DFT results

DFT (PBEsol) gives IrAg₂Co₃ [No. 10] a magnetization M of 0.95 μ_B/atom.
r2SCAN meta-GGA gives L12 VNi₃ a magnetization M of 0.27 μ_B/atom.
As measured, unstrained VPt3 (I4/mmm) has a saturation moment per atom of 0.025 μB (4.2 K, high-field magnetization to 150 kOe). SOGGA11 predicts that D022 VPt3 [I4/mmm] (-0.75% uniaxial strain along [110]) has a magnetization M of 0.00 μ_B/atom.
HSE06 hybrid DFT gives FeAlO₄ [No. 14] (with the lattice vectors of RuAlO₄) a magnetization M of 0.50 μ_B/atom.
SCAN+rVV10 predicts that B2 ZnMn [Pm-3m] (on the lattice of TaMn) has a magnetization M of 1.87 μ_B/atom.
LAK gives MnPdCuGe₂ [No. 119] a magnetization M of 0.76 μ_B/atom.
DFT (PBEsol) predicts that Mn₃Al [No. 225] (remark: not the ground state) has a magnetization M of 0.46 μ_B/atom.
HSE06 hybrid DFT gives CoCu5 [Cmmm] a magnetization M of 0.32 μ_B/atom.
DFT (PBEsol) gives CeCuSeTe [R-3m] a magnetization M of 0.23 μ_B/atom.
SOGGA gives CoCuPt₈ [No. 65] a magnetization M of 0.31 μ_B/atom.
DFT (PBEsol) predicts that Mn₃N [No. 182] (remark: not the ground state) has a magnetization M of 0.62 μ_B/atom.
WC predicts that Na₂AuCoO₄ [No. 8] (+1.5% (100) biaxial strain) has a magnetization M of 0.00 μ_B/atom.
r2SCAN meta-GGA gives Fe₂Pt₂Ga [No. 12] a magnetization M of 1.29 μ_B/atom.
r2SCAN meta-GGA gives LuMn2Sb2 [P-3m1] a magnetization M of 0.00 μ_B/atom.
rMS-RPBEl gives NiAu [No. 129] (at a pressure of 8 GPa) a magnetization M of 0.30 μ_B/atom.
r2SCAN meta-GGA predicts that InMnVBr₆ [No. 149] has a magnetization M of 0.78 μ_B/atom.
Experimentally, unstrained Co2FeAl (Fm-3m) has a saturation moment per atom of 1.24 μB (bulk). MVS predicts that full-Heusler Co₂FeAl (under uniaxial strain of -2.4% in the [001] direction) has a magnetization M of 1.34 μ_B/atom.
DFT (PBEsol) predicts that Ba2RuZnO6 [Fm-3m] (+2% uniaxial strain along [111]) (remark: not the ground state) has a magnetization M of 0.20 μ_B/atom.
DFT (PBEsol) gives Fe₃PtNi₂ [No. 156] a magnetization M of 1.60 μ_B/atom.
HSE06 hybrid DFT gives Co₅Pd [No. 164] (remark: doubtful: the run may have ended in a false, metastable or unconverged electronic or spin state) a magnetization M of 1.68 μ_B/atom.
r2SCAN meta-GGA gives VSi3C4 [Cm] a magnetization M of 0.12 μ_B/atom.
TASK predicts that NiC₂N₂SeS [No. 8] (uniaxial ε_[010] = +3%, ε_⊥ = 0) has a magnetization M of 0.29 μ_B/atom.
optB88-vdW+SOC gives Ti₄CrC₄ [No. 87] a magnetization M of 0.23 μ_B/atom.
r2SCAN meta-GGA predicts that Hf₃Cu₂Zn [No. 123] has a magnetization M of 0.27 μ_B/atom.